Crystal	Symmetry	System	observed	Functional	Remark	Result
corundum V2O3	R-3c	+1.5% shear strain between [11-20] and [1-100]	unstrained V2O3 (monoclinic, antiferromagnetic insulator, C2/c): band gap = 0.75 eV (single crystal, optical conductivity)	DFT (PBE)	-	calculated band gap 0.0 eV
RuCoAl	Cmcm	-	-	DFT (PBEsol)	-	longest Ru–neighbour distance in the first coordination sphere 2.980 angstrom
CuPt-ordered Ga0.5Al0.5As	-	-4.5% uniaxial strain along [0001]	-	GLLB-SC	-	calculated band gap 0.9 eV
ScAl2B5P8	Cm	-	-	PBE0	-	calculated lowest direct bandgap 1.777 eV
cubic BaTiO3	Pm-3m	-1.2% biaxial strain in the (001) plane	-	DFT (PBE)	-	energy relative to the unstrained structure 3.853 meV/atom; mean in-plane stress σ∥ (positive = tensile) -3.961 GPa
ordered In0.5Ga0.5As	Cm	-	-	PBE+D3	-	volume 26 Å^3/atom
LiH	Fm-3m	+1% uniaxial strain along [111]	unstrained LiH (Fm-3m): volume = 8.45 Å³/atom (diffraction)	DFT (PBE)	-	volume 8 Å^3/atom
β-quartz GeO2	-	-	-	DFT (LDA)	doubtful	direction-averaged hole mass mh (harmonic mean) 3.711 m_0
CsCl-type ZrCo	-	-	-	DFT (PBEsol)	-	calculated band gap 0.0 eV
InAl5PAs5	Cm	-	-	r²SCAN+D4	-	calculated lowest direct bandgap 1.857 eV
Pt5PdGe2Si	Amm2	-	-	DFT (PBE)	-	DOS near EF (about ±0.2 eV) 0.212 states/eV per atom
BiVS4	P2/m	+3% biaxial strain in the (100) plane	-	PBE+D3(BJ)	-	longest S–neighbour distance in the first coordination sphere 2.419 angstrom; strain perpendicular to the (100) plane -2.367 %
AgCu2Sn	Pmn2_1	+1% biaxial strain in the (001) plane	-	LAK	-	DOS near EF (about ±0.2 eV) 0.263 states/eV per atom
FeTaO4	P21/c	-	-	DFT (PBE)	-	magnetization M 0.0 μB per atom
TmNi8P5	Pmmn	-	-	DFT (PBE)	-	lattice parameter along the a axis 3.574 angstrom; unit cell dimension b 10.46 angstrom; cell parameter along the c axis 9.293 angstrom
Ge3Si3N8	P31c	+2% biaxial strain in the (0001) plane	-	DFT (r2SCAN)	-	calculated band gap 3.6 eV
SiS2-type BeBr2	-	-	-	DFT (LDA)	-	calculated band gap 4.9 eV
MoSSe	-	sheet	-	LAK	doubtful	ionization potential (IP) 5.6 eV
CaLa2TiO6	P2_1/c	-0.75% uniaxial strain along [010]	-	DFT (PBEsol)	-	energy relative to the unstrained structure 0.370 meV/atom; uniaxial stress (tension positive) -1.115 GPa
ZrTi2TaVN5	Imm2	-3% uniaxial strain along [001]	-	DFT (r2SCAN)	-	calculated band gap 0.0 eV
ordered Sc0.5Ga0.5N	P3m1	+4.5% biaxial strain in the (11-20) plane	-	DFT (LDA)	-	average electron effective mass 0.21 m_0
Ti6GaSb	P-6m2	at 2.5 GPa	-	DFT (r2SCAN)	-	volume strain εV -1.833 %
HfTa4C5	R-3m	-0.5% biaxial strain in the (0001) plane	-	DFT (PBEsol)	-	DOS near EF (about ±0.2 eV) 0.275 states/eV per atom; energy relative to the unstrained structure 1.082 meV/atom; mean in-plane stress σ∥ (positive = tensile) -3.054 GPa
PbTiO2Te	I4mm	-	-	DFT (r2SCAN)	doubtful: it includes the strain energy of another functional's geometry	E_f -1.7 eV atom⁻¹